First-principles data

According to r2SCAN, ordered K₁.₅Na₀.₅HOCl (Pm) has an electron effective mass m* of 0.47 m₀.

At the HSE06 level, ordered Ti₃Ni₂In₀.₅Ga₀.₅ (I4/mmm) shows a DOS within ~0.4 eV of E_F of 0.634 states/eV per atom.

According to r2SCAN, IrTi (Cmmm) has a DOS within ~0.2 eV of E_F of 0.650 states/eV per atom and an average band velocity magnitude at E_F of 3.696 10⁵ m/s.

According to LDA, Cu₅W (Cmmm) has a DOS within ~0.2 eV of E_F of 0.690 states/eV per atom.

According to HSE06, Be2SnSiP4 (I-4) (+1% biaxial strain in the (001) plane) has a calculated band gap E_g of 1.71 eV.

According to HSE06, NiCa₂SbO₆ (Fm3̄m) has a calculated band gap E_g of 0.00 eV.

According to HSE06, CdZn₃Hg₂Se₆ (P1) has a calculated band gap E_g of 1.21 eV.

At the r2SCAN level, Cs2PbCl2At2 (I4/mmm) shows a mean atomic volume of 45.7 Å^3/atom.

At the HSE06 level, CuSrO₆I (P312) (+0.75% uniaxial strain parallel to [11̄00]) (remark: doubtful: two programs disagree under PBEsol) shows a magnetization M of 0.22 μ_B/atom.

At the r2SCAN+SOC level, BiZnCsF₆ (P312) (remark: doubtful) shows a m_h* (harmonic average over directions) of 5.993 m₀.

At the PBEsol level, AlB₄N₅ (Imm2) ((001) biaxial strain, ε = +2%) (remark: without LO-TO splitting) shows an ω_max(Γ) of 1120 cm⁻¹.

According to PBEsol, Fe₂LiSi (Fm3̄m) has a mean atomic volume of 10.3 Å^3/atom.

According to SCAN+rVV10, Ir₂BaP₂ (I4/mmm) has a mean atomic volume of 19.4 Å^3/atom. Experimentally, it has a volume of 19.58 Å³/atom (diffraction).

According to PET-OMat-S (machine-learned potential), ScAgGaSn (Pmmm) (remark: without LO-TO splitting) has an ω_max(Γ) of 223 cm⁻¹.

At the HSE06 level, AlFeCo₂ (Fm3̄m) shows a magnetization M of 1.27 μ_B/atom. In experiments on AlFeCo2 (Fm-3m), the saturation moment per atom is 1.317 μB.

At the LDA level, CuAgLa₂ (P4/mmm) shows a DOS within ~0.2 eV of E_F of 1.043 states/eV per atom and an average band velocity magnitude at E_F of 3.787 10⁵ m/s.

According to r2SCAN, ZrAlC2 (P4/mmm) has a DOS within ~0.2 eV of E_F of 0.605 states/eV per atom, an average band velocity magnitude at E_F of 4.562 10⁵ m/s, an intraband plasma frequency ω_p (isotropic average) of 5.745 eV, a ħω_p,ab of 4.522 eV, a Drude plasma energy ħω_p along the c axis of 7.622 eV and a bulk resistivity × MFP, directional mean of 7.731 10⁻¹⁶ Ω m².

According to PET-MAD-S 1.6 (machine-learned potential), Al₃BaSi (I4mm) has a ΔH_f of -0.30 eV per atom.

According to r2SCAN, K2PtC2 (P-3m1) has a calculated band gap E_g of 1.04 eV.

At the PBEsol level, RhNi₃Si₈ (Pm3̄m) shows a calculated band gap E_g of 0.00 eV.

According to r2SCAN, LaAg (Pm3̄m) (in the unit cell of MgLa) has a calculated band gap E_g of 0.00 eV. As measured, unstrained LaAg (Pm-3m) has a band gap of 0 eV (a metal, no gap).

At the HSE12s level, Ti₂Ge (P4/nmm) shows a calculated band gap E_g of 0.00 eV.

According to PBEsol+SOC, Cu₂Pt₅Pd (I4/mmm) has a DOS within ~0.2 eV of E_F of 0.950 states/eV per atom.

According to HSE06, ordered Cd₀.₇₅Zn₀.₂₅Se₀.₇₅Te₀.₂₅ (Pm) has a calculated smallest valence-to-conduction band gap at the same k-point of 1.558 eV.

At the PBEsol level, Si (C2/m) ((001) biaxial strain, ε_∥ = +4.5%, ε_⊥ = 0) shows a strain energy E_s of 46.31 meV/atom and a mean in-plane stress σ_∥ (positive = tensile) of 7.256 GPa.

At the r2SCAN level, MoBaN₂ (P4/nmm) (in the unit cell of BaSnN₂) shows an average distance from each atom to its closest neighbor of 2.176 Å and a mean distance between the molybdenum site and the 5 closest atoms of 2.102 Å.

At the HSE06+D3(BJ) level, TiWSSe3 (P3m1) shows a mean atomic volume of 19.1 Å^3/atom.

According to HSE06, TlCaSbBr₂Cl₄ (C2) (under uniaxial strain of +3% in the [001] direction, other dimensions fixed) has a calculated band gap E_g of 3.71 eV.

At the r2SCAN level, MnCo2Al3 (P4/mmm) (remark: doubtful) shows a ΔH_f of -0.46 eV per atom.

At the HSE12s level, GaAlSb2 (R3m) shows a calculated band gap E_g of 1.27 eV.

According to HSE06, Ca2Ti2SnSiO10 (C2) has a calculated band gap E_g of 4.35 eV.

According to PET-MAD-S 1.6 (machine-learned potential), AgZn₃Pt₄La₂ (C222) has a polycrystalline transverse sound velocity of 1.429 km s⁻¹ and an elastic Debye temperature θ_D of 178.2 K.